compound, symmetry, system, functional, remark, result, experiment
InNb4C2P, "P-6m2, hexagonal", -, DFT (PBEsol), -, heat of formation -0.72 eV per atom, -
La5Au, P4/mmm, "Ca substituting for La (next to 12 La), 1 in 20", r2SCAN meta-GGA, -, unit cell dimension a 3.838 Å; unit-cell edge length c 13.75 Å; avg. dopant–NN distance (12 neighbors) 3.875 Å; change in cell volume per atom 1.242 %, -
Fe4ScSi2, "P42/mnm, tetragonal", -, HISS, -, magnetization M 1.47 Bohr magnetons per atom, -
PtCaAs, "P-6m2, hexagonal", "(11-20) facet, 8.4 Å thick layer", HSE06 hybrid DFT, -, average DOS within approximately ±0.2 eV of the Fermi level 0.395 states/eV per atom, -
GaAlLa2O6, "P21/c, monoclinic", -, mBEEF, -, electron effective mass m* 0.95 m0, -
B10N8AsP, "C222, orthorhombic", -, PET-OMat-S (machine-learned potential), -, vL (polycrystal) 12.33 km/s; aggregate shear-wave velocity VS 7.657 km/s; Debye temperature from elastic constants 1312 K, -
CaNbGe, I4/mmm, -, DFT (PBEsol), -, mean atomic volume 21.3 A^3/atom, -
Al5Ni2PtCo2, "P4/mmm, tetragonal", -, DFT (PBEsol), -, mean atomic volume 12.1 A^3/atom, -
silica, "Cmc21, orthorhombic", "neutral Ar at an interstitial site, 24-atom cell, O-rich growth conditions", r2SCAN meta-GGA, -, defect formation enthalpy ΔHf 0.14 eV, -
KAg3ZrSe4, P-43m, "Cd substituting for Ag, 8.33% Cd", r2SCAN meta-GGA, "doubtful: the moment doesn't fit the electron count, so bands are partly filled on this k-mesh", theoretical maximum gap around the Fermi energy 1.228 eV; theoretical E_gap (HOMO-LUMO) 0.000 eV, -
Ga2InPAs2, "Cm, monoclinic", "Te dopant on an As site (next to 3 Ga and 1 In), 1/12 substitution", HSE06 hybrid DFT, doubtful, substitution energy E_sub 1.22 eV, -
6H-barium ruthenate, -, "Fe dopant on a Ru site (site 2 of 2), 1/6 substitution", DFT (PBEsol), -, average DOS within approximately ±0.4 eV of the Fermi level 0.517 states/eV per atom; spin polarization ratio near the Fermi energy 1.72 %; total spin magnetic moment of the cell 5.966 μ_B; highest spin magnetic moment among all atomic sites 3.413 μ_B, -
Ru2La2CGe2, "C2/m, monoclinic", "B dopant on a C site, 1/4 substitution", vdW-DF3-opt1, -, average DOS within approximately ±0.4 eV of the Fermi level 0.517 states/eV per atom, -
AlBP2, "Pmn21, orthorhombic", "(100) facet, 5.2 Å thick layer", HSE06 hybrid DFT, -, average nearest-neighbour interatomic distance 2.034 Å; separation of the film's two opposite outermost atomic planes 4.120 Å; shortest nearest-neighbor distance 1.898 Å, -
RuRhFe2P4, Pm, -, DFT (PBEsol), -, mean atomic volume 12.2 A^3/atom, -
Pd2Ca3, "R-3, rhombohedral", "neutral Ca vacancy (4-fold site), 30-atom simulation cell", HISS, -, average DOS within approximately ±0.4 eV of the Fermi level 0.367 states/eV per atom, -
FeUSi, "Pnma, orthorhombic", -, r2SCAN meta-GGA, -, heat of formation -0.26 eV per atom, -
Ba4Ni, Fdd2, "neutral Ba interstitial, 30-atom cell", HSE06 hybrid DFT, -, average DOS within approximately ±0.4 eV of the Fermi level 0.846 states/eV per atom, -
ScOCl, Pmmn, "sheet, 1 layer", HISS, -, theoretical smallest valence-to-conduction band gap at the same k-point 6.943 eV, -
MnMg2I6, "P-31m, trigonal", "two-dimensional structure, 2 ML", r2SCAN+rVV10, -, magnetization M 0.56 Bohr magnetons per atom, -
AlGaNiRu, "Pmmm, orthorhombic", "Sn dopant on an Al site, dopant: Sn, 25%", DFT (PBEsol), -, average DOS within approximately ±0.4 eV of the Fermi level 0.402 states/eV per atom, -
γ-lithium iron(III) oxide, -, "(001) facet, 4.1 Å thick layer", r2SCAN meta-GGA, -, theoretical VBM–CBM gap 0.00 eV, -
Zn5Sc4Ca, "P4/mmm, tetragonal", "(101) facet, 9.9 Å thick layer", HISS, doubtful: it includes the strain energy of another functional's geometry, surface energy σ 1.46 J m-2, -
Ba5Ta4O15, P-3m1, -, DD-r2SCANH, -, theoretical maximum gap around the Fermi energy 5.367 eV; theoretical E_gap (HOMO-LUMO) 5.367 eV, "band gap 4.5 eV (powder, diffuse reflectance)"